First-principles data

AlCuSc2O5 (No. 156), in the unit cell of Sc2CuGaO5 by evGW0@r²SCAN -> calculated band gap Eg 1.4 eV
B2NSb, sheet, +2.25% in-plane biaxial strain by PBE0@PBE -> calculated band gap Eg 1.7 eV
Mo2WO8 (No. 12) by v2-sregTM -> calculated band gap Eg 0.0 eV
CoFeTiGe (No. 216) by DFT-LDA -> calculated band gap Eg 0.0 eV
4H-tin disulfide, uniaxial strain ε = +2% along [11-20] by HSE06+D3 -> calculated band gap Eg 2.1 eV [lab value: unstrained SnS2 (4-layer polytype, P63mc): band gap = 2.22 eV (optical absorption)]
GaIn2AlP3Sb (No. 6), (001) plane strained biaxially by -0.8% by HSE -> calculated band gap Eg 1.1 eV
HfZrO4 (P-4m2), +1.2% biaxial strain in the (001) plane by GW (G0W0 from PBE) -> calculated band gap Eg 5.6 eV
DyCd3 (No. 139), uniaxial strain ε = +2.4% along [110] by v2-sregTM -> calculated band gap Eg 0.0 eV
Cd2SnSTe2 (No. 44), in the unit cell of SnGe2STe2 by HSE -> calculated band gap Eg 0.0 eV
nickel carbide (Ni3C) (No. 182), (10-10) plane strained biaxially by +0.75% by PBEsol+DMFT -> calculated band gap Eg 0.0 eV
Ag3LiNa2C6 (No. 155) by HSE (remark: doubtful: two programs disagree under PBEsol) -> calculated band gap Eg 3.2 eV
Ga2TaNbO8 (Cmmm), at 6 GPa by B3LYP -> calculated band gap Eg 3.6 eV
strontium stannate (SrSnO3) (No. 74), (100) plane strained biaxially by -1% by DFT-LDA -> calculated band gap Eg 1.9 eV [lab value: unstrained SrSnO3 (Pnma): band gap = 3.93 eV]
RuB (Immm) by GGA-PBEsol -> calculated band gap Eg 0.0 eV
Ni2Co2RuSi10 (No. 160) by WC -> calculated band gap Eg 0.0 eV
PtSnTiS6 (No. 146) by DFT-LDA -> calculated band gap Eg 0.4 eV